Computed values

Measurements on unstrained AuSn4 (Aea2) find a volume of 24.84 Å³/atom (diffraction). r2SCAN+SOC predicts that eta-AuSn4 (Ccce) (under uniaxial strain of +1.6% in the [100] direction) has a volume of 25.5 Å³ per atom.
r2SCAN gives BiIn2S6Sb (Pmn21) a highest zone-centre vibration of the computed cell of 322.7 cm⁻¹ and an energy of mixing from InSbS3 and InBiS3 in the Pnma structure of 2.325 meV/atom.
r2SCAN gives intermetallic VNi (P21/m) (under uniaxial strain of -1.6% in the [010] direction) (remark: without LO-TO splitting) a highest zone-center phonon frequency of 318 cm⁻¹.
LDA gives ordered YTa0.5Nb0.5O4 (P2) (remark: doubtful: it includes the strain energy of another functional's geometry) an energy of mixing from YTaO4 and YNbO4 in the P2/c structure of -0.035 meV/atom.
PBEsol predicts that MgMnC2O6 (R-3) (-1.5% biaxial strain in the (10-10) plane) has a largest spin moment on one atom of 4.315 μB, an energy relative to the unstrained cell of 2.673 meV/atom and a mean in-plane stress, positive in tension of -2.999 GPa.
When GeCu2O4 (I41/amd) is measured, the ordered moment is 0.89 μB (for Cu, roughly, at 2 K, by neutron diffraction, on a powder). B1WC predicts that GeCu2O4 (C2/c) (+2.4% uniaxial strain along [100]) has a calculated smallest direct gap of 3.004 eV and a largest spin moment on one atom of 0.692 μB.
r2SCAN+SOC gives Ti4RuPd (P4/mmm) a volume of 15.5 Å³ per atom.
r2SCAN predicts that Ta2NbWC3 (R3m) has a volume of 12.0 Å³ per atom.
r2SCAN gives magnesium gold antimonide (MgAuSb) (F-43m) (lattice fixed to that of MgPtSb) a calculated band gap of 0.00 eV.
PBEsol predicts that Cu4ZnAl (C2/m) has a lowest optical phonon at the zone centre (negative if imaginary) of 123.3 cm⁻¹.
r2SCAN gives ordered BeZn2S2.5Se0.5 (P3m1) (remark: without LO-TO splitting) a highest zone-center phonon frequency of 620 cm⁻¹.
Experiment gives SnSe2 (P-3m1) a volume of 25.64 Å³/atom (diffraction). r2SCAN predicts that SnSe2 (Fdd2) has a volume of 35.9 Å³ per atom.
HSE12s predicts that intermetallic V5Pb (Cmmm) has a density of states within about 0.2 eV of the Fermi level of 0.543 states/eV per atom.
HSE06 gives intermetallic YRh (P21/m) a calculated band gap of 0.00 eV.
In experiments on SiO2 (P3221), the optical gap is 8.5 eV (the onset of absorption, not the exciton's peak, at 80 K, by optical absorption, on a single crystal). PBEsol predicts that β-cristobalite silica (I-42d) has a calculated band gap of 5.83 eV.
N12-SX gives intermetallic IrIn2 (Fm-3m) a volume of 21.4 Å³ per atom.
r2SCAN gives delafossite CoO2Pd (R-3m) (under uniaxial strain of -0.75% in the [1-100] direction) a mean transverse strain of 0.196 %.
SCAN+rVV10 gives anti-CdI2-type tantalum hemicarbide (biaxial ε∥ = +1.6%, (11-20) plane) a density of states within about 0.2 eV of the Fermi level of 0.227 states/eV per atom, an energy relative to the unstrained cell of 11.66 meV/atom and a mean in-plane stress, positive in tension of 8.420 GPa.
G0W0+BSE gives BrI2Na3 (I4/mmm) a refractive index at 589 nm with excitons of 1.856.
HSE06 predicts that LiFeI4 (I-4) (remark: not the ground state) has a largest spin moment on one atom of 3.951 μB.
PET-OMat-S (machine-learned potential) gives FeSeTe (Pmn21) (remark: without LO-TO splitting) a highest zone-center phonon frequency of 276 cm⁻¹.
PBEsol predicts that LaYPdCu (Amm2) has a calculated band gap of 0.00 eV.
LDA predicts that barium cobalt oxide (Ba3CoO6) (C2/m) has a calculated band gap of 0.00 eV.
HISS predicts that CaAuZn2Si (I4mm) (-2.4% uniaxial strain along [100]) (remark: without LO-TO splitting) has a highest zone-center phonon frequency of 340 cm⁻¹.
PBEsol predicts that TaNbAs4 (Cm) (+3% uniaxial strain along [001], other dimensions held) (remark: without LO-TO splitting) has a highest zone-center phonon frequency of 272 cm⁻¹.
PET-OMat-S (machine-learned potential) predicts that TiRh2 (P2/m) has a volume of 14.5 Å³ per atom.
GFN1-xTB (tight binding) gives ordered Sn0.4Si0.6 (Imm2) a volume of 26.0 Å³ per atom.
SevenNet-l3i5 (machine-learned potential) predicts that LiSrSb (P-6m2) has an elastic constant C44 of 12.94 GPa, a Poisson's ratio (Hill average) of 0.289, a longitudinal speed of sound in a polycrystal of 3.673 km/s, a transverse speed of sound in a polycrystal of 2.001 km/s and an elastic Debye temperature of 215.5 K.
PBEsol gives CdPb2S2Te (Cm) a highest zone-centre vibration of the computed cell of 223.2 cm⁻¹.
HSE06 predicts that potassium barium tin iodide (K2BaSnI6) (R3) (under uniaxial strain of +0.8% in the [11-20] direction) has a volume of 49.7 Å³ per atom.
r2SCAN gives RuZn6 (Fm-3m) a volume of 14.9 Å³ per atom.
r2SCAN gives Br4GaI2MgTl (C2) (lattice fixed to that of TlMgInI2Br4) a calculated band gap of 2.23 eV.